First-principles data

At the DFT-PBE level, kappa-Al2O3 shows a lattice constant a of 4.885 Å, a lattice constant b of 8.397 Å, a lattice constant c of 9.029 Å, a density of 3.658 g/cm³, a mean distance to the nearest neighbour of 1.814 Å and a shortest distance from Al to another atom of 1.758 Å. Measurements on it find a = 4.844, b = 8.33, c = 8.955 Å (diffraction, on the paper's own axes) and a density of 3.72 g/cm³ (κ).